r²SCAN run on potassium nickel oxide (KNiO2) [No. 129] finished: ρ_calc = 3.85 g cm⁻³, cohesive energy = 3.96 eV/atom
r²SCAN run on uranium osmium boride (UOs3B2) [No. 191] finished: mean atomic volume = 13.2 A^3/atom [measured: volume 13.10 Å³/atom (diffraction)]